Simulation summary

## Li2CoMn3O8 (R3m)
DFT (PBEsol) results
volume: 9.4 Å³/atom

## Hg2Zn6S7Se (P3m1), +2% biaxial strain in the (11-20) plane
DFT (PBE) results
volume: 22.6 Å³/atom

## monoclinic InB$_2$N$_2$Sb (Cm), at 6 gigapascals
DFT (PBEsol) results
volume: 13.7 Å³/atom

## rhombohedral Fe$_5$Co$_4$Ni (R$\bar{3}$m), (0001) biaxial strain, ε = +1.5%
EAM (force field) results
volume: 11.7 Å³/atom

## rock-salt ScAs (Fm-3m)
DFT (PBE) results
volume: 20.7 Å³/atom
experiment: volume 20.39 Å³/atom (diffraction)

## hexagonal MoSSe (P$\bar{6}$m2), (0001) biaxial strain, ε = +1.5%
DFT (LDA) results
volume: 18.6 Å³/atom

## LiPdGaF6 (P-31c)
DFT (PBEsol) results
volume: 11.3 Å³/atom

## orthorhombic HfTiV$_2$O$_8$ (Cmm2), (010) biaxial strain, ε = -2%
PET-OMat-S (machine-learned potential) results
volume: 10.6 Å³/atom

## LaYTa2O8 (C2)
DFT (r2SCAN) results
volume: 13.0 Å³/atom

## CoMgO₆Ti₂ (R3), uniaxially strained by +1.2% along [11̄00]
PET-OMat-S (machine-learned potential) results
volume: 10.6 Å³/atom

## tetragonal ScAlSb$_2$ (P4/mmm)
DFT (LDA) results
volume: 23.5 Å³/atom

## rhombohedral HfVWC$_2$ (R3m)
SCAN results
volume: 11.8 Å³/atom